We ran PBE+D3 on rhombohedral LiInNF (R3m) (remark: doubtful) and found that its directional harmonic mean hole mass ⟨1/mh*⟩⁻¹ is 0.389 m_0.

We ran GFN1-xTB (tight binding) on hexagonal-diamond Ge (P63/mmc) and found that its polycrystalline shear wave velocity is 2.463 km s⁻¹ and its θD from the mean sound velocity is 283.0 K. As measured, Ge (Fd-3m) has a transverse speed of sound of 3.1 km/s (293 K). As measured, Ge (diamond, Fd-3m) has a Debye temperature of 374 K (300 K).

We ran GLLB-SC on hexagonal Na2SrSnO4 (P-6m2) and found that its directional harmonic mean hole mass ⟨1/mh*⟩⁻¹ is 2.908 m_0.

We ran LDA on monoclinic Sn3Ge5Se7Te (Pm) and found that its theoretical bandgap is 0.5 eV.

We ran PBE on orthorhombic HfCrN (Cmmm) and found that its density is 10.82 g/cm³, its mean distance to the closest neighbouring atom is 2.050 Å, its lattice parameter a is 6.457 Å, its b-axis lattice constant is 7.708 Å, its lattice parameter c is 3.017 Å and its mean Cr-site bond distance (CN = 3) is 1.966 Å.

When orthorhombic GeWO5 (Amm2) is calculated with LDA, the theoretical bandgap is 0.0 eV.

We ran PBEsol on trigonal La2YLuO6 (P3m1) (-3% biaxial strain in the (0001) plane, other dimensions held) and found that its mean in-plane stress σ∥ (positive = tensile) is -13.06 GPa.

When ZnIn2 (I4/mcm) (+1.6% uniaxial strain along [001]) is calculated with PBE, the lattice parameter a is 7.002 Å, the lattice parameter c is 5.666 Å, the density is 7.054 g/cm³, the mean distance to the closest neighbouring atom is 2.943 Å, the min. In–1NN distance is 2.998 Å and the largest In–ligand distance in the first coordination shell is 3.737 Å.

When cubic VNiSi (F-43m) (+4.5% biaxial strain in the (111) plane, other dimensions held) is calculated with LDA, the magnetization M is 0.3 Bohr magnetons per atom.

When hexagonal ZnTe (zinc telluride) (P63mc) (+1.5% uniaxial strain along [11-20]) is calculated with Stillinger-Weber (force field), the strain energy Es is 1.138 meV/atom and the σ_uniaxial (tensile > 0) is 0.891 GPa.

When BaAlSiH (P3m1) is calculated with vdW-DF-cx, the theoretical minimum vertical band gap is 1.204 eV.

When Ni3O2 (R-3m) is calculated with PBEsol, the mean density of states in a window of roughly ±0.2 eV centred on EF is 0.868 states/eV per atom.

We ran SevenNet-l3i5 (machine-learned potential) on an isolated sheet of Bi2Te3 (dibismuth tritelluride) (+2% biaxial strain in its plane) and found that its strain energy Es is 4.070 meV/atom and its mean normal membrane stress (tension positive) is 0.927 N/m.

When CaF2-type platinum dialuminide is calculated with PBE, the E_f is -0.9 eV per atom. In experiments on it, the formation enthalpy is -252 kJ/mol (quoted from the de Boer and Pretorius compilations).

When monoclinic Ga2YBN4 (Cm) is calculated with PBEsol, the density is 5.405 g/cm³, the mean distance to the closest neighbouring atom is 1.794 Å, the lattice parameter a is 11.63 Å, the b-axis lattice constant is 3.144 Å, the lattice parameter c is 5.479 Å and the conventional unit-cell parameter β is 115.2 degrees.

We ran rev-vdW-DF2 on tetragonal H2S (dihydrogen sulfide) (P42nm) and found that its V/N is 14 Å³ per atom. When H2S (P42) is measured, the volume is 15.50 Å³/atom (diffraction).

We ran PBE on orthorhombic ordered TaAs0.5P0.5 (Imm2) (-2.25% biaxial strain in the (001) plane, other dimensions held) (remark: doubtful) and found that its mean density of states in a window of roughly ±0.2 eV centred on EF is 0.130 states/eV per atom.

We ran r2SCAN on CdSnAs2 (R-3m) and found that its V/N is 23 Å³ per atom.

We ran r2SCAN on trigonal Sn3SSe5 (P3m1) and found that its theoretical bandgap is 0.8 eV. Measurements on Sn3SSe5 (alloy, P-3m1) find an optical gap of 1.41 eV (300 K, piezoreflectance).

We ran r2SCAN+rVV10 on trigonal NbWSSe3 (P3m1) (+2% biaxial strain in the (0001) plane) and found that its mean density of states in a window of roughly ±0.2 eV centred on EF is 0.491 states/eV per atom.

When YLiTi2O6 (Pmn21) is calculated with PW91, the theoretical minimum vertical band gap is 2.952 eV.

We ran PBE on monoclinic ordered Hf0.5Ti0.5O2 (Cm) (+2% biaxial strain in the (010) plane) and found that its strain energy Es is 9.172 meV/atom and its mean in-plane stress σ∥ (positive = tensile) is 5.367 GPa.

We ran r2SCAN on monoclinic In2Al2PAs3 (Pm) and found that its electron effective mass is 0.21 m_0.

We ran WC on tetragonal Bi2TiAlO6 (P4/mmm) (remark: doubtful: it includes the strain energy of another functional's geometry) and found that its E_f is -2.3 eV per atom.

When In2Ga3As5 (R3m) (on the lattice of In2Ga3P5) is calculated with PBEsol, the electron effective mass is 0.05 m_0.

When Hg4SSe3 (Pm) is calculated with PBE, the E_f is -0.2 eV per atom.

We ran PBE on rhombohedral In2Ga2Sb3P (R3m) and found that its lattice parameter a is 4.430 Å, its lattice parameter c is 43.63 Å, its density is 5.143 g/cm³, its mean distance to the closest neighbouring atom is 2.665 Å, its min. P–1NN distance is 2.575 Å and its largest P–ligand distance in the first coordination shell is 2.632 Å.

We ran PBE on hexagonal BaAg5 (P6/mmm) and found that its lowest zone-center optical phonon frequency (negative if imaginary) is 35.25 cm⁻¹.

We ran PBE on orthorhombic TiVO4 (Pmc21) (+1% biaxial strain in the (001) plane) and found that its magnetization M is 0.2 Bohr magnetons per atom.

When epsilon-dititanium nitride (P42/mnm) (-1.5% uniaxial strain along [100]) is calculated with PBE, the lattice parameter c is 3.037 Å, the density is 4.922 g/cm³, the mean distance to the closest neighbouring atom is 2.076 Å, the min. Ti–1NN distance is 2.076 Å, the largest Ti–ligand distance in the first coordination shell is 2.078 Å and the mean transverse normal strain is 0.510 %. Experiment gives unstrained Ti2N (P42/mnm) a density of 4.91 g/cm³ (X-ray density). Experiment gives unstrained Ti2N (rutile, P42/mnm) a = 4.945, c = 3.034 Å.

When tetragonal Ti2Pt2SiGe (P-4m2) (-0.8% biaxial strain in the (001) plane) is calculated with PBE, the directional harmonic mean hole mass ⟨1/mh*⟩⁻¹ is 0.692 m_0, the strain energy Es is 1.365 meV/atom and the mean in-plane stress σ∥ (positive = tensile) is -1.496 GPa.

We ran r2SCAN+D3(BJ) on AlGa3N4 (Cm) (remark: doubtful: it includes the strain energy of another functional's geometry) and found that its E_f is -1.0 eV per atom.